First-principles data

With r2SCAN, of the electrons alone, at long wavelengths, we obtain for LiBiS2 (R-3m) a birefringence Δn of 0.571 and an index of refraction of 2.944.
Calculations on orthorhombic intermetallic Sc3Zr2 (Cmcm, orthorhombic) with r2SCAN+rVV10 yield a spin polarization of the current (negative for minority spin) of -9 %, an RMS Fermi velocity v_F,rms of 2.09 10⁵ m/s, a minimum plasma frequency over all directions of 1.89 eV, a ρ_0λ of 17.9 10⁻¹⁶ Ω m², a ρ_0λ along the optimal transport axis of 11.2 10⁻¹⁶ Ω m² and a ρ × λ (worst-case axis) of 29.4 10⁻¹⁶ Ω m².
With DFT-r2SCAN, we obtain for K4Ga4Ge12Si7 (P-43n) (temperature: 300) a c-axis phonon thermal conductivity κ_ph at room temperature (Boltzmann transport equation, r²SCAN meta-GGA) of 5.59 W/(m·K).
With DFT-HSE06, we obtain for monoclinic BaPbLa2Ga2O8 (P21, monoclinic) (temperature: 300) a lattice thermal conductivity along the c axis at room temperature (BTE, HSE06) of 1.28 W/(m·K).
With r2SCAN+U, we obtain for tetragonal cesium copper oxide (CsCuO) (I41/acd, tetragonal) a computed lowest direct bandgap of 2.24 eV and a computed electronic band gap E_g with SOC included of 2.24 eV.
When SiO2 (P3221) is measured, the volume is 13.03 Å³/atom (diffraction). Calculations on SiO2 (P-62c) with DFT-r2SCAN yield a volume per atom of 18.8 A^3/atom.
With DFT-r2SCAN, we obtain for Mn2GeTe4 olivine a bulk modulus B of 38 GPa.
Calculations on orthorhombic Ti3BN (Cmcm, orthorhombic) with DFT-r2SCAN yield a volume per atom of 11.6 A^3/atom.
Calculations on rhombohedral scandium magnesium nitride (Sc4Mg9N3) (R-3m, rhombohedral) with DFT-r2SCAN yield a volumetric mass density of 2.46 g/cm³, a signed distance to the hull of all other phases (positive above) of 4 meV per atom, an atomization energy per atom of 3.69 eV per atom and a density of states at the Fermi level of 0.36 per eV per atom.
Calculations on the (211) face of cubic Nb4O3N (Pm-3m, cubic) with DFT-r2SCAN yield a specific surface energy of 0.05 J/m2.
With DFT-r2SCAN, we obtain for rhombohedral intermetallic Mn2Co4AlSn (R-3m, rhombohedral) a volumetric mass density of 8.30 g/cm³, a signed distance to the hull of all other phases (positive above) of 15 meV per atom, an atomization energy per atom of 4.26 eV per atom and a density of states at the Fermi level of 0.48 per eV per atom.
With r2SCAN+rVV10, we obtain for BaLaThCu3Sb4 (Cc) a net magnetic moment μ of 0.00 Bohr magnetons per atom.
Calculations on orthorhombic ordered LaScTe0.5Se2.5 (Amm2, orthorhombic) with DFT-HSE06 yield a computed lowest direct bandgap of 1.10 eV.
Calculations on monoclinic SrOs2RhIrB4 (P2, monoclinic) with DFT-r2SCAN yield a net magnetic moment μ of 0.00 Bohr magnetons per atom.
Calculations on the (10-1) face of monoclinic strontium lead niobium oxide (Sr2PbNbO6) (P21/c, monoclinic) with DFT-r2SCAN (remark: perhaps lowered by a distortion) yield a specific surface energy of 0.41 J/m2.
Calculations on the (120) surface of PrRu4B4 (P42/n) with DFT-r2SCAN yield a specific surface energy of 2.28 J/m2.
With DFT-HSE06, we obtain for orthorhombic CuGe2O5 (Pmma, orthorhombic) a net magnetic moment μ of 0.00 Bohr magnetons per atom.
With r2SCAN+U, we obtain for monoclinic copper niobium oxide (Cu2Nb4O11) (Cc, monoclinic) a volumetric mass density of 5.34 g/cm³.
With r2SCAN+DMFT at 600 K, we obtain for orthorhombic TlSr2Sm2Ni2O9 (Fmm2, orthorhombic) a change in resistivity ρ on lowering the assumed scattering rate from Γ to Γ/10 of 6 %, a κ_el (DMFT, PM phase, T = 600 K) of 1.0 W/(m·K) and a paramagnetic PF (DMFT, 600 K) of 0.0 μW/(cm K²).
Calculations on chalcopyrite CuAlS2 (I-42d, tetragonal) with DFT-r2SCAN yield a r2SCAN electronic dielectric constant of 6.00.
Calculations on PdPtTe2 (P-3m1) with DFT-r2SCAN yield a net magnetic moment μ of 0.00 Bohr magnetons per atom.
With r2SCAN+rVV10, we obtain for monoclinic ordered RbInTe0.5S1.5 (C2/c, monoclinic) a volumetric mass density of 4.03 g/cm³, a signed distance to the hull of all other phases (positive above) of 24 meV per atom and an atomization energy per atom of 3.42 eV per atom.
Calculations on Zr2Se2S (Fddd) with DFT-r2SCAN yield a volumetric mass density of 5.56 g/cm³, a signed distance to the hull of all other phases (positive above) of 22 meV per atom, an atomization energy per atom of 5.55 eV per atom and a density of states at the Fermi level of 0.51 per eV per atom.
Calculations on Mg2AgB3 (P-3m1) with DFT-r2SCAN yield a ΔE_f of -0.15 eV per atom.
Measurements on CaIn2S4 (Fd-3m) find an optical gap of 2.03 eV (powder, direct, hydrothermal microspheres, UV-Vis DRS Tauc plot). Calculations on CaIn2S4 (Fd-3m) with HSEsol yield a computed band-gap energy of 2.77 eV.
With DFT-r2SCAN, we obtain for Na2AgPS4 (P21) a volumetric mass density of 2.98 g/cm³ and an atomization energy per atom of 3.29 eV per atom.
Calculations on rhombohedral V2B2C (R-3m, rhombohedral) with DFT-r2SCAN yield a max. atomic moment of 0.39 μB, a saturation magnetic polarisation J_s of 0.00 T, an absolute spin polarisation at the Fermi level of 0.00 % and a ferromagnetic stabilization energy relative to the lowest competing magnetic order of -6 meV per magnetic atom.
Experiment gives Ba(BrO3)2 (C2/c) a formation enthalpy of -752.7 kJ/mol (compiled standard thermochemical table). Calculations on cubic Ba(BrO3)2 (Pa-3, cubic) with r2SCAN+rVV10 yield a ΔE_f of -0.71 eV per atom.
With r2SCAN+rVV10, we obtain for hexagonal Ti3AsSe2 (P-6m2, hexagonal) a volume per atom of 17.1 A^3/atom.
With DFT-r2SCAN, we obtain for trigonal hafnium tantalum carbide (HfTa5C3) (P31m, trigonal) a volume per atom of 14.2 A^3/atom.
Calculations on the (01-11) surface of NbBe2C2 (P-3m1) with DFT-r2SCAN yield an electron work function of 3.50 eV.
Calculations on stannite Cu2ZnSiTe4 (I-42m, tetragonal) (temperature: 600, bands: hse06, carriers: holes, doping: 19) with r2SCAN's bands fitted to HSE06's (with spin-orbit coupling) yield a band gap used in the calculation (HSE06 with spin-orbit coupling) of 0.83 eV.